Task: estimate the r2SCAN meta-GGA result for InGa4AlP6 in P3m1.
Answer: E_f -0.5 eV/atom

Q: What does r2SCAN meta-GGA give for BaPtAs2 in Cmcm?
A: The E_f is -1.0 eV/atom.

Task: estimate the PET-MAD-S 1.6 (machine-learned potential) result for Cd4ZnSTe4 in R3m (-1.5% biaxial strain in the (11-20) plane).
Answer: E(ε) − E(0) 3.311 meV atom⁻¹ and half-trace of the in-plane stress tensor (compression negative) -1.083 GPa

Task: estimate the DFT (PBEsol) result for LiZnBiF6 in P3.
Answer: effective mass of electrons 0.74 m₀

Q: What does r2SCAN0 give for K3NbSeTe3 in R3m?
A: The theoretical energy band gap is 2.6 eV.

Task: estimate the DFT (PBEsol) result for orthorhombic InVO4 (-1.6% uniaxial strain along [100]).
Answer: average volume per atom 14 A^3/atom
Measurements on unstrained InVO4 (Cmcm) find a volume of 13.53 Å³/atom (diffraction).

Q: What does N12 give for YRuCu in Imma (+1% biaxial strain in the (001) plane)?
A: The electronic density of states near the Fermi level (within about 0.2 eV) is 0.679 states/eV per atom.

Q: What does DFT-LDA give for Cr3N2 in R-3m (-2.4% uniaxial strain along [1-100], other dimensions held)?
A: The theoretical energy band gap is 0.0 eV.

Q: What does DFT (PBEsol) give for ZrSiCSn in P3m1 (remark: doubtful: the cell is unstable against strain in DFT)?
A: The single-crystal elastic constant C11 is 145.7 GPa, the single-crystal elastic constant C12 is 73.39 GPa, the single-crystal elastic constant C13 is 46.95 GPa, the single-crystal elastic constant C33 is 277.0 GPa and the single-crystal elastic constant C44 is -343.1 GPa.

Q: What does r2SCAN+rVV10 give for SnGeSi in C2/m?
A: The E_f is 0.1 eV/atom.

Q: What does r2SCANh give for ScAuS2 in R3m?
A: The theoretical energy band gap is 1.5 eV.

Q: What does r2SCAN meta-GGA give for Sr6STeSe4 in C2/m (remark: without LO-TO splitting)?
A: The highest optical phonon frequency at Γ is 210 cm⁻¹.